## Er-Cu-Al compound Er$_{2}$CuAl [Fm$\bar{3}$m]
r²SCAN+rVV10 results
cell volume per atom: 21.4 Å3/atom

## MgHgSn$_{2}$P$_{4}$ (magnesium mercury tin phosphide) [I$\bar{4}$]
HSE results
computed VBM–CBM gap: 1.36 eV

## SrGdBi [P4/nmm]
r²SCAN+rVV10 results
ρ$_{calc}$: 7.30 g/cm3
energy above the lowest-energy combination of other phases: 10 meV atom⁻¹
E$_{coh}$ per atom: 3.83 eV/atom
density of states at the Fermi energy: 0.52 per eV per atom

## Li$_{2}$Zn$_{2}$W$_{2}$O$_{9}$ (lithium zinc tungsten oxide) [P$\bar{3}$c1]
HSE results
computed VBM–CBM gap: 4.37 eV

## Ni$_{47}$Ge$_{16}$P [I4/mmm]
r²SCAN results
cell volume per atom: 11.1 Å3/atom

## Sr3Ge2O7 [P21/m]
r²SCAN+rVV10 results
compression modulus: 49 GPa

## Mg$_{3}$ZnTe$_{4}$ (magnesium zinc telluride) [Pmn2$_{1}$], (110) surface
r²SCAN+rVV10 results
specific surface energy: 0.42 J m-2

## Mo-Ni-Rh compound Mo$_{16}$Ni$_{31}$Rh [Fmm2]
r²SCAN results
formation energy: -0.05 eV/atom

## chalcopyrite magnesium germanium diarsenide
GGA-PBEsol results
ρ$_{calc}$: 4.17 g/cm3
energy above the lowest-energy combination of other phases: 35 meV atom⁻¹

## SnGe$_{7}$Te$_{8}$ [R3m]
r²SCAN+rVV10 results
compression modulus: 36 GPa

## Sr-Pd-Zn compound SrPd$_{2}$Zn$_{2}$ [I4/mmm], (112) surface
r²SCAN results
specific surface energy: 0.90 J m-2

## Zn3BeTe4 [P-43m]
DD-r²SCANH with spin-orbit coupling results
computed VBM–CBM gap: 2.71 eV

## GaGeSbO$_{6}$ [P4$_{2}$nm]
HSE results
computed minimum direct band gap: 3.35 eV
bandgap calculated with spin–orbit coupling (SOC): 3.36 eV
ρ$_{calc}$: 6.51 g/cm3
energy above the lowest-energy combination of other phases: -2 meV atom⁻¹

## Cs$_{2}$AgNbS$_{4}$ (cesium silver niobium sulfide) [Fddd]
HSE results
computed minimum direct band gap: 3.28 eV

## Sr2F5 [C2/m]
DD-r²SCANH with spin-orbit coupling results
computed VBM–CBM gap: 7.67 eV

## Sr-Rh-Zn compound Sr$_{3}$RhZn$_{3}$ [C2/m]
r²SCAN results
cell volume per atom: 27.1 Å3/atom

## Ba$_{3}$Ge$_{2}$B$_{6}$O$_{16}$ [P$\bar{1}$]
r²SCAN results
cell volume per atom: 11.9 Å3/atom
measured: volume = 11.74 Å³/atom (293 K, diffraction)

## Ti$_{2}$NbO$_{5}$ (titanium niobium oxide) [C2/m], (102) surface
r²SCAN results
specific surface energy: 1.11 J m-2

## rock-salt manganese monoxide [Fm$\bar{3}$m]
r²SCAN+U+rVV10 results
cell volume per atom: 10.8 Å3/atom
measured: volume = 10.96 Å³/atom (diffraction)

## Sc-Pd-Al compound Sc$_{6}$Pd$_{7}$Al$_{16}$ [Fm$\bar{3}$m]
r²SCAN+rVV10 results
ρ$_{calc}$: 5.06 g/cm3
energy above the lowest-energy combination of other phases: 3 meV atom⁻¹
E$_{coh}$ per atom: 4.77 eV/atom
density of states at the Fermi energy: 0.49 per eV per atom

## Pr$_{3}$SeS$_{2}$ [P$\bar{3}$m1]
r²SCAN+rVV10 results
cell volume per atom: 25.2 Å3/atom

## Li3DyPd8Sn4 [P4/mmm, No. 123]
r²SCAN results
cell volume per atom: 16.5 Å3/atom

## η2-CuAl (010) surface [C2/m]
RPBE results
remark: on (010), next to Al
RPBE activation energy for H$_{2}$O dissociation from the gas phase: 0.24 eV
RPBE energy barrier for H$_{2}$O dissociation from the molecularly adsorbed state: 0.41 eV
E$_{TS}$ for H$_{2}$O dissociation in RPBE: 0.24 eV
E$_{ads}$(dissociated H$_{2}$O, adjacent fragments, RPBE): -1.03 eV

## Sr$_{2}$SiS$_{4}$ (210) surface [Pnma]
r²SCAN results
specific surface energy: 0.56 J m-2

## La-Co compound La$_{2}$Co [C2/m], O at an interstitial site
r²SCAN+rVV10 results
ΔV on adding one O atom: -12.4 Å^3
change in total cell magnetisation on addition of one oxygen atom: 0.00 μB

## AcAs [Fm-3m]
r²SCAN+rVV10 results
minimum surface energy among terminations of the (111) plane: 1.53 J m-2

## Zr$_{5}$S$_{2}$ (zirconium sulfide) [C2/c], (310) surface
r²SCAN+rVV10 results
electron work function: 3.53 eV

## CaMo2O4 [Fd-3m]
r²SCAN+U+rVV10 results
compression modulus: 151 GPa

## olivine-type CaYGaO$_{4}$ (121) surface [Pnma]
r²SCAN results
remark: may be polar
specific surface energy: 1.48 J m-2

## Cd$_{5}$OS$_{4}$ [I$\bar{4}$m2]
r²SCAN+rVV10 results
computed minimum direct band gap: 1.17 eV

## W [Pm-3n]
r²SCAN results
cell volume per atom: 16.1 Å3/atom
measured: volume = 16.42 Å³/atom (diffraction)

## ZrAl$_{4}$C$_{4}$ (zirconium aluminum carbide) [P$\bar{3}$m1]
GGA-PBEsol results
compression modulus: 182 GPa